{"compound": "ordered Ge0.5Si0.5O2", "space_group": "I-4", "system": "+1.5% biaxial strain in the (001) plane", "method": "DFT (PBE)", "lattice parameter a [Å]": 5.123, "c-axis length [Å]": 7.430, "crystallographic density Dx [g/cm3]": 2.805, "average distance from each atom to its closest neighbor [Å]": 1.657, "shortest bond length from Ge to its first coordination sphere [Å]": 1.755, "longest Ge–neighbour distance in the first coordination sphere [Å]": 1.755}
{"compound": "monoclinic InGaO3", "space_group": "C2/m", "system": "+1.6% biaxial strain in the (001) plane", "method": "DFT (PBEsol)", "lattice parameter a [Å]": 13.21, "lattice parameter b [Å]": 3.284, "c-axis length [Å]": 5.963, "crystallographic density Dx [g/cm3]": 6.107, "average distance from each atom to its closest neighbor [Å]": 1.910, "shortest bond length from O to its first coordination sphere [Å]": 1.832}
{"compound": "MgPd3", "space_group": "Cmmm", "method": "DFT (PBE)", "lattice parameter a [Å]": 5.740, "lattice parameter b [Å]": 7.379, "c-axis length [Å]": 2.948, "crystallographic density Dx [g/cm3]": 9.139, "average distance from each atom to its closest neighbor [Å]": 2.763, "shortest bond length from Mg to its first coordination sphere [Å]": 2.763}
{"compound": "MgZn5O6", "space_group": "C222", "system": "-1.5% uniaxial strain along [001]", "method": "DFT (PBEsol)", "lattice parameter a [Å]": 4.588, "lattice parameter b [Å]": 13.77, "c-axis length [Å]": 4.490, "crystallographic density Dx [g/cm3]": 5.236, "average distance from each atom to its closest neighbor [Å]": 1.970, "shortest bond length from Mg to its first coordination sphere [Å]": 1.965}
{"compound": "Pt7NiGe2Si6", "space_group": "Pm", "system": "+0.8% uniaxial strain along [100]", "method": "DFT-LDA", "lattice parameter a [Å]": 8.166, "lattice parameter b [Å]": 3.569, "c-axis length [Å]": 8.109, "crystallographic density Dx [g/cm3]": 12.24, "average distance from each atom to its closest neighbor [Å]": 2.391, "shortest bond length from Ni to its first coordination sphere [Å]": 2.346}
{"compound": "DyNiSi", "space_group": "Pnma", "experiment": "a = 6.862, b = 4.157, c = 7.169 Å (X-ray powder diffraction, on the paper's own axes)", "method": "DFT (PBE)", "lattice parameter a [Å]": 6.869, "lattice parameter b [Å]": 4.165, "c-axis length [Å]": 7.128}
{"compound": "Ga4Al2P5As", "space_group": "Pmm2", "system": "at 1 GPa", "method": "DFT (PBEsol)", "lattice parameter a [Å]": 3.864, "lattice parameter b [Å]": 3.865, "c-axis length [Å]": 16.38, "crystallographic density Dx [g/cm3]": 3.820, "average distance from each atom to its closest neighbor [Å]": 2.360, "shortest bond length from Ga to its first coordination sphere [Å]": 2.353}
{"compound": "PdAu", "space_group": "R-3m", "method": "DFT (PBEsol)", "lattice parameter a [Å]": 2.832, "c-axis length [Å]": 13.76, "crystallographic density Dx [g/cm3]": 15.81, "average distance from each atom to its closest neighbor [Å]": 2.817, "shortest bond length from Au to its first coordination sphere [Å]": 2.817, "longest Au–neighbour distance in the first coordination sphere [Å]": 2.832}
{"compound": "β-GaS", "space_group": "P63/mmc", "system": "+0.8% biaxial strain in the (0001) plane", "experiment": "unstrained GaS (hP8, P63/mmc): a = 3.585, c = 15.5 Å; unstrained GaS (hexagonal, P63/mmc): density = 3.8 g/cm³ (298 K)", "method": "PBE+D3(BJ)", "lattice parameter a [Å]": 3.617, "c-axis length [Å]": 15.31, "crystallographic density Dx [g/cm3]": 3.896, "average distance from each atom to its closest neighbor [Å]": 2.349, "shortest bond length from S to its first coordination sphere [Å]": 2.349, "longest S–neighbour distance in the first coordination sphere [Å]": 2.349}
{"compound": "PbAlGeH", "space_group": "P3m1", "system": "+3% uniaxial strain along [0001]", "method": "DFT (PBEsol)", "lattice parameter a [Å]": 4.198, "c-axis length [Å]": 4.883, "crystallographic density Dx [g/cm3]": 6.859, "average distance from each atom to its closest neighbor [Å]": 2.116, "shortest bond length from H to its first coordination sphere [Å]": 1.728, "longest H–neighbour distance in the first coordination sphere [Å]": 1.728}
{"compound": "ordered Cs0.5Rb0.5Ag2I3", "space_group": "Amm2", "system": "+1.2% uniaxial strain along [010]", "method": "DFT (PBEsol)", "lattice parameter a [Å]": 5.782, "lattice parameter b [Å]": 11.33, "c-axis length [Å]": 13.92, "crystallographic density Dx [g/cm3]": 5.136, "average distance from each atom to its closest neighbor [Å]": 2.972, "shortest bond length from I to its first coordination sphere [Å]": 2.773}
{"compound": "TaVCo6", "space_group": "P-6m2", "system": "at 4 GPa", "method": "DFT (r2SCAN)", "lattice parameter a [Å]": 5.014, "c-axis length [Å]": 4.033, "crystallographic density Dx [g/cm3]": 11.07, "average distance from each atom to its closest neighbor [Å]": 2.433, "shortest bond length from Co to its first coordination sphere [Å]": 2.368, "longest Co–neighbour distance in the first coordination sphere [Å]": 2.646}
{"compound": "BaPbZr2O6", "space_group": "Pmm2", "system": "-1.5% uniaxial strain along [001]", "method": "DFT-LDA", "lattice parameter a [Å]": 4.134, "lattice parameter b [Å]": 8.260, "c-axis length [Å]": 4.096, "crystallographic density Dx [g/cm3]": 7.396, "longest Ba–neighbour distance in the first coordination sphere [Å]": 3.070, "average transverse strain [%]": 0.411}
{"compound": "ordered CuIn0.5Ga0.5Se2", "space_group": "I-4", "method": "DFT (PBEsol)", "lattice parameter a [Å]": 5.674, "c-axis length [Å]": 11.38, "crystallographic density Dx [g/cm3]": 5.689, "average distance from each atom to its closest neighbor [Å]": 2.426}
{"compound": "La3V4Ir4", "space_group": "I-43m", "method": "DFT (PBE)", "lattice parameter a [Å]": 7.732}
{"compound": "InBiGaAlSb4", "space_group": "Aem2", "method": "DFT (r2SCAN)", "lattice parameter a [Å]": 9.081, "lattice parameter b [Å]": 9.081, "c-axis length [Å]": 13.26, "crystallographic density Dx [g/cm3]": 5.513, "average distance from each atom to its closest neighbor [Å]": 2.755, "shortest bond length from Ga to its first coordination sphere [Å]": 2.695}